CoNi2In3 in P-3m1, No. 164
functional: PBEsol
bulk modulus: 138 GPa

TiTaNiSi5 in P4/mmm, No. 123
functional: HSE06
computed Eg: 0.00 eV

LiMgPtBi in F-43m
functional: PBEsol
heat of formation: -0.48 eV per atom

C4H8I4Sn in P-42_1c, No. 114, at 1.5 GPa
functional: CHGNet 0.3.0+D3(BJ) (machine-learned potential)
remark: without LO-TO splitting
top zone-centre optical mode: 3046 cm-1

AgAlTiSe4 in I-4, No. 82, on the lattice of AgAlSnSe4
functional: SCAN
computed Eg: 1.29 eV

Pd3In7 in Im-3m, No. 229, +2.4% uniaxial strain along [001], other dimensions held
functional: MACE-MPA-0 (machine-learned potential)
elastic strain energy: 4.417 meV per atom
tension-positive uniaxial stress: 2.568 GPa

V4Fe7RhSi4 in P-43m, No. 215, on the lattice of Mn4Fe7RhSi4
functional: PBEsol
average nearest-neighbour interatomic distance: 2.380 Å
mean distance between the vanadium site and the 14 closest atoms: 2.574 Å

HgBe2Te3 in Imm2, No. 44
functional: SG4
remark: without LO-TO splitting
top zone-centre optical mode: 469 cm-1

BaLa4Y4 in I4/mmm, No. 139
functional: PBEsol
elastic constant C33: 48.62 GPa
elastic constant C44: 29.13 GPa
Poisson's ratio (Hill): 0.232
longitudinal acoustic velocity (polycrystalline average): 3.146 km/s
transverse elastic wave velocity in the polycrystal: 1.859 km/s
elastic Debye temperature θD: 189.2 K

NpCo2 in Fd-3m, +0.75% biaxial strain in the (001) plane
functional: LDA
remark: doubtful
mean atomic volume: 12.7 Å³/atom
expt.: unstrained NpCo2 (Fd-3m): volume = 14.56 Å³/atom (diffraction)

Au3NO3Se in R3c, No. 161
functional: HLE17
computed Eg: 0.40 eV

V2MoSe4Te2 in P-6m2
functional: rev-vdW-DF2
heat of formation: -0.54 eV per atom